According to r2SCAN, AlCsAsH (space group #156) has a volume of 24.8 Å³ per atom. At the PBEsol level, Ir2Au3PtFe2 (space group #47) (-1.6% biaxial strain in the (010) plane) shows a volume of 14.7 Å³ per atom. According to MACE-MPA-0 (machine-learned potential), Ru6Co (space group #166) has a volume of 13.6 Å³ per atom. At the SG4 level, ZnGe3C2 (space group #156) shows a volume of 15.1 Å³ per atom. At the HSE06 level, In7PBi4Sb2 (space group #160) shows a volume of 35.5 Å³ per atom. At the MACE-MPA-0 (machine-learned potential) level, MoSi3C4 (space group #42) (Amm2 order) shows a volume of 11.3 Å³ per atom. At the OFR2 level, ScB3N4 (space group P-43m) (P-43m order) shows a volume of 7.9 Å³ per atom. At the MS-PBEl level, BiCu2 (space group #194) shows a volume of 17.5 Å³ per atom. According to r2SCAN, Ni4AgSe8 (space group F-43m) has a volume of 20.3 Å³ per atom. At the r2SCAN level, ordered Cs0.5K0.5IO3 (space group #6) (+1.5% biaxial strain in the (001) plane) shows a volume of 19.5 Å³ per atom. According to r2SCAN, W3Ti2Ta3 (space group #71) (-1.6% uniaxial strain along [001]) has a volume of 16.8 Å³ per atom. According to HSE06, SrO2 (space group #139) has a volume of 14.0 Å³ per atom. Experiment gives it a volume of 13.76 Å³/atom (diffraction). According to PBEsol, ordered Ta0.5Nb0.5Au3Zn2 (space group #123) (at 5 GPa) has a volume of 15.5 Å³ per atom. According to r²SCAN+rVV10, NiPt3O8 (space group P-3m1) (+2.25% biaxial strain in the (0001) plane) has a volume of 11.2 Å³ per atom. According to HSE06, PtRbCsH4 (space group #119) (-1% uniaxial strain along [100]) has a volume of 23.1 Å³ per atom. At the WC level, InCuCo (space group #107) (at 8 GPa) shows a volume of 13.3 Å³ per atom. At the rev-vdW-DF2 level, Zr3S2Se2Te2 (space group #156) (P3m1 order with 16% unlike pairs) shows a volume of 26.1 Å³ per atom. According to PET-OMat-S (machine-learned potential), Al4In2PSb5 (space group #8) has a volume of 30.5 Å³ per atom. According to HSE06, TiAl8 (space group I4/mmm) has a volume of 16.2 Å³ per atom. At the PBEsol level, Zr6CN4O (space group #5) shows a volume of 12.0 Å³ per atom. According to r2SCAN, orthorhombic BaSi2 (space group #62) (+1.2% biaxial strain in the (100) plane) has a volume of 29.9 Å³ per atom. As measured, unstrained BaSi2 (Pnma) has a volume of 29.03 Å³/atom (diffraction). At the MACE-MPA-0 (machine-learned potential) level, HfRh3B (space group Pm-3m) shows a volume of 13.9 Å³ per atom. According to BEEF-vdW, Ti2TaSe6 (space group #12) has a volume of 24.5 Å³ per atom. At the HSE06 level, Ni2Pt5Co2Mn (space group #10) (remark: doubtful: the cell isn't fully relaxed) shows a volume of 14.2 Å³ per atom.